First-principles data

[PET-OMat-S (machine-learned potential)] Sr2PdAl3 [P-6m2]: Voigt–Reuss–Hill shear modulus = 20.26 GPa, E_Hill = 52.12 GPa, single-crystal elastic constant C11 = 87.61 GPa, single-crystal elastic constant C12 = 41.33 GPa, single-crystal elastic constant C13 = 30.05 GPa, single-crystal elastic constant C33 = 36.16 GPa
[PBEsol] PdAlTe4 [C2/m], -0.8% biaxial strain in the (001) plane: atomic volume = 24.8 A^3/atom
[PBEsol] wolframite InTaO4, uniaxial strain ∥ [010]: -1%: atomic volume = 12.0 A^3/atom [experiment: unstrained InTaO4 (P2/c): volume 11.98 Å³/atom (diffraction)]
[r2SCAN] RbK3Ag4Se4 [I4mm, No. 107] (remark: doubtful): hole effective mass m_h* harmonically averaged over directions = 0.507 m_0
[r2SCAN+D4] MgInAlS4 [I-4, No. 82]: theoretical energy gap = 3.05 eV
[SevenNet-0 (machine-learned potential)] Mg2ScTi3C2Sn2 [Fmmm, No. 69]: formation energy = -0.53 eV per atom
[GW (G0W0 from r2SCAN)] MgZnO2 [R3m], +2.4% biaxial strain in the (10-10) plane: theoretical minimum direct energy gap = 3.497 eV [experiment: MgZnO2 (alloy, P63mc): band gap 4.5 eV (film)]
[PET-OMat-S (machine-learned potential)] CaMnF6 [R-3m, No. 166], in the unit cell of SrMnF6: lowest zone-center optical phonon frequency (negative if imaginary) = -108.8 1/cm
[HSE06] VGeBi [I4mm, No. 107]: formation energy = 0.22 eV per atom
[PBEsol] Ga2AlBP4 [P3m1, No. 156], +3% biaxial strain parallel to (10-10), zero out-of-plane strain: energy difference ΔE with respect to the unstrained lattice = 23.21 meV atom⁻¹, mean in-plane stress σ_∥ (positive = tensile) = 6.429 GPa
[PBEsol] Pt2Ag2Zn [I4/mmm, No. 139]: formation energy = -0.24 eV per atom
[r2SCAN+rVV10] Sc6Al2O [Fm-3m]: formation energy = -1.00 eV per atom
[optB88-vdW] Al2Se5 [C2/m], -2% uniaxial strain along [010]: energy difference ΔE with respect to the unstrained lattice = 2.829 meV atom⁻¹, uniaxial stress (tension positive) = -1.754 GPa
[r2SCAN] TaVSn2 [I4mm, No. 107]: electronic density of states near the Fermi level (within about 0.4 eV) = 0.740 states/eV per atom, frequency of the highest optical mode at Γ in the computed cell = 266.8 1/cm, excess enthalpy over a mechanical mixture of I4/mmm VSn and I4/mmm TaSn = 14.45 meV atom⁻¹
[PBEsol] VH4O2Br2 [C2/m, No. 12] (remark: not the ground state): ρ = 3.021 g cm⁻³, mean nearest-neighbour distance = 1.399 Å, unit-cell edge length a = 8.823 Å, b-axis lattice constant = 8.706 Å, c-axis lattice parameter = 3.792 Å, lattice angle β of the conventional cell = 111.3 deg
[r2SCAN] Ca2Rh3P [R-3m]: phonon resistivity ρ_ph perpendicular to c at T = 300 K = 36.98 uOhm cm, ρ_c (phonon-limited, 300 K) = 33.74 uOhm cm, EPC constant λ = 0.573, electronic MFP λ_e (T = 300 K) = 5.081 nm